ScAl4GaN6 (Cm, #8) was studied in DFT-PBEsol, where its energy of mixing from Sc5GaN6 and Al5GaN6 in the C2/m structure equals 52.75 meV/atom.
Bi2O2IBr (Pmn2_1, #31) was studied in DFT-PBEsol, where its static permittivity equals 28.0.
Within DFT-PBE, neutral antisite germanium on the silicon sublattice (next to 1 C) in Si3CGe2 (Cm, #8) (30-atom host supercell, chemical potentials taken from the elemental phases) (remark: doubtful: it includes the strain energy of another functional's geometry) is found to have a defect formation energy of 0.43 eV.
Within DFT-PBEsol, a neutral native niobium interstitial in YGe2NbO8 (I-4, #82) (24-atom host supercell) is found to have a largest shift of a host atom of 2.290 Å.
Within DFT-PBEsol, arsenopyrite iron arsenic sulfide is found to have a lattice constant a of 5.655 Å, a lattice constant b of 5.587 Å and a lattice constant c of 5.678 Å. Experiment gives it a = 5.761, b = 5.684, c = 5.767 Å (single crystal, 298 K, single-crystal X-ray diffraction, on the paper's own axes).
Ta2NbC3 (Immm) was studied in PET-OMat-S (machine-learned potential), where its energy of formation equals -0.60 eV per atom.
A neutral strontium vacancy in strontium titanate (Amm2, #38) (40-atom host supercell) was studied in DFT-PBEsol, where its mean outward shift of the defect site's first shell of neighbours equals 0.081 Å and its largest shift of a host atom equals 0.121 Å.
A two-dimensional structure of Bi2Te2Se (R-3m, #166) (2-layer) was studied in DFT (LDA), where its ionization potential equals 5.29 eV.
The (11-20) surface of InGaSb2 (P3m1) (9.1 Å film) was studied in r2SCAN+D4, where its ionization potential equals 4.98 eV.
Within DFT-PBEsol, the (100) facet of Co5Ge2Si3 (C2/m, #12) (thickness t = 17.9 Å) is found to have a work function of 4.77 eV.
Within MS2, gallium incorporated on the silicon sublattice (next to 2 Si and 4 Ti) in HfTi3Si8 (C2, #5) (1 out of 24) is found to have a density of states within about 0.4 eV of the Fermi level of 0.257 states/eV per atom.
The (10-10) surface of LiIO3 (P63) (14.0 Å film) was studied in DFT-PBEsol, where its calculated smallest direct gap equals 3.405 eV.
Within DFT-PBE, the (110) facet of Li2PtGa (F-43m, #216) (thickness t = 4.2 Å) is found to have a calculated band gap of 0.00 eV.
S substituting for C (next to 2 Mo, 3 Ta and 1 W) in Ta2WMoC4 (C2) (1 in 12) was studied in DFT-PBEsol, where its density of states within about 0.4 eV of the Fermi level equals 0.432 states/eV per atom.
Within DFT (LDA), ScInAlN3 (P3m1, #156) (remark: doubtful: it includes the strain energy of another functional's geometry) is found to have an energy of formation of -1.20 eV per atom.
A neutral Al vacancy in Zr2AlN (P63/mmc) (32-atom cell, from the pure elements) was studied in DFT-PBEsol (remark: doubtful: it includes the strain energy of another functional's geometry), where its defect formation energy equals 3.15 eV.
A neutral Te-on-Cd antisite in wurtzite CdTe (P63mc) (36-atom cell) was studied in DFT-PBE, where its mean outward shift of the defect site's first shell of neighbours equals 0.190 Å and its largest shift of a host atom equals 0.279 Å.
Within DFT-r2SCAN, Ta2WMoP4 (Amm2, #38) is found to have a lattice constant a of 3.276 Å, a lattice constant b of 6.485 Å and a lattice constant c of 11.37 Å.
Within revPBE+D3(BJ), the (100) facet of SiSn (Imm2, #44) (4.2 Å slab, dangling bonds saturated with H) is found to have an ionization potential of 4.80 eV.
thortveitite (scandium disilicate) was studied in DFT-PBEsol, where its lattice constant a equals 6.487 Å, its lattice constant b equals 8.501 Å, its lattice constant c equals 4.702 Å, its density equals 3.387 g/cm³, its mean distance to the nearest neighbour equals 1.715 Å and its mean distance from Sc to its 6 nearest neighbours equals 2.117 Å. Measurements on it find a = 6.505, b = 8.501, c = 4.68 Å (295 K, powder X-ray diffraction, on the paper's own axes) and a density of 3.3 g/cm³ (thortveitite).
The (001) facet of Ag2CuAl2 (Immm, #71) (thickness t = 13.6 Å) was studied in AM05 (remark: doubtful), where its density of states within about 0.2 eV of the Fermi level equals 0.446 states/eV per atom.
Within DFT-r2SCAN, LaSbTe (P4/nmm) (remark: doubtful) is found to have a density of states within about 0.4 eV of the Fermi level of 0.162 states/eV per atom.
Within DFT-PBE, the (10-10) facet of Mg5Ge (R32, #155) (thickness t = 9.4 Å) is found to have a calculated band gap of 0.00 eV.
Ga2Al4As3Sb3 (Pm, #6) was studied in DFT-HSE06, where its calculated band gap equals 1.24 eV.
niobium tetratelluride (P4/mcc, #124) was studied in DFT-PBE, where its lattice constant a equals 6.624 Å, its lattice constant c equals 6.956 Å, its density equals 6.565 g/cm³, its mean distance to the nearest neighbour equals 2.907 Å and its shortest distance between two atoms equals 2.907 Å. In the lab, it shows a = 6.499, c = 6.837 Å (subcell of superstructure).
CdInGaSe4 (I-4, #82) was studied in DFT-r2SCAN, where its calculated widest gap near the Fermi level equals 1.542 eV and its calculated gap between filled and empty levels equals 1.542 eV.
Within DFT (LDA), InGaAlN3 (P2_1, #4) is found to have an energy of formation of -0.90 eV per atom.
Within DFT-PBE, Al2CS (R3m, #160) is found to have a volume of 15.7 Å³ per atom.
Within PBE+D3(BJ), a two-dimensional structure of PbSn3O4 (Amm2, #38) (2-layer) is found to have a calculated band gap of 1.08 eV.
Within DFT-PBE, the (110) facet of ZrTi2N2O (I4mm, #107) (thickness t = 8.7 Å) is found to have a work function of 2.36 eV.
A neutral carbon interstitial defect in Zr2TiN3 (P2/m, #10) (24-atom host supercell, chemical potentials taken from the elemental phases) was studied in MACE-MPA-0 (machine-learned potential), where its defect formation energy equals 2.77 eV.
Within revPBE, the (001) surface of HfZrO4 (P21/m) (7.1 Å film) (remark: doubtful: the cells may differ in a second way, such as a distortion that only some of them made, so their differences needn't come from the stated change) is found to have a calculated band gap of 3.54 eV.